r²SCAN+U+rVV10 gives V2O3F [Cmcm] a maximum local magnetic moment of 1.46 Bohr magnetons, a saturation magnetization of 0.55 T and an energy of the lowest non-ferromagnetic order relative to the ferromagnetic state of 2 meV per magnetic atom. GGA-PBE gives GeAs2O4F2 [C2/c] a density of 3.16 g/cm^3, an E_compound − E_competing phases of -5 meV per atom and an atomization energy per atom of 4.34 eV atom⁻¹. a learned potential, on a structure that the potential relaxed and DFT didn't gives CaMgPd6Ge [R3m] a volume after relaxation with a machine-learning interatomic potential instead of DFT of 17.06 Å3/atom, a formation energy from a machine-learning potential on its own relaxed structure without DFT relaxation of -0.572 eV atom⁻¹ and a ML-potential decomposition energy (negative if stable, structure relaxed by the potential and not by DFT) of 98 meV per atom. r²SCAN gives monoclinic As1 Os2 Sb1 Te2 [P21] a compression modulus of 137 GPa. r²SCAN gives hexagonal cesium barium platinum arsenide (CsBaPt2As2) [P-6m2] a magnetization M of 0.07 Bohr magnetons per atom. r²SCAN+U predicts that tetragonal H1 O3 U1 [I4/m] has an enthalpy of formation of -2.72 eV atom⁻¹. HSE gives monoclinic Cl1 Co2 I3 [C2] a mean atomic volume of 38.7 Å3/atom. a study of an altermagnet's splitting in HSE06 (with r²SCAN's k-mesh correction) gives sederholmite (nickel selenide) (remark: from a coarse k-mesh) an average altermagnetic splitting ⟨ΔE⟩ from HSE06 of 0.521 eV. HSE06+D3 predicts that rhombohedral Ge1 I1 Pt2 Y2 [R-3m] (spin polarisation off) has a theoretical band gap of 0.00 eV. r²SCAN predicts that orthorhombic titanium tantalum carbide (Ti2TaC2) [Fddd] has a density of 8.10 g/cm^3, an atomization energy per atom of 7.38 eV atom⁻¹ and an electronic density of states at the Fermi level N(E_F) of 0.294 per eV per atom. GW (G0W0 from r²SCAN) predicts that tetragonal potassium sodium sulfide (K3NaS2) [P-4m2] has a theoretical band gap of 4.26 eV. r²SCAN+rVV10 predicts that orthorhombic S1 Se3 Th2 [Pmc21] has an enthalpy of formation of -2.14 eV atom⁻¹. GGA-PBE gives monoclinic tantalum copper aluminum silicide (Ta6Cu5Al5Si2) [C2/m] an enthalpy of formation of -0.35 eV atom⁻¹. GGA-PBEsol gives monoclinic Cl2 Eu2 O7 Ta2 [C2/m] a PBEsol band gap excluding f states (at the Hubbard-I valence) of 3.2 eV. r²SCAN gives monoclinic cesium technetium hydride (CsTcH8) [P21] a mean atomic volume of 14.0 Å3/atom. In experiments on Mn3As2 (C2/m), the ordered moment is 4.48 μB (for Mn, give or take 0.13, the largest of four Mn sites, at 3 K, by neutron diffraction, on a powder) and the saturation moment per atom is 0.1938 μB (magnetometry). r²SCAN gives Mn3As2 [P42/mcm] a maximum local magnetic moment of 4.02 Bohr magnetons, a saturation magnetization of 0.00 T and an energy of the lowest non-ferromagnetic order relative to the ferromagnetic state of -449 meV per magnetic atom.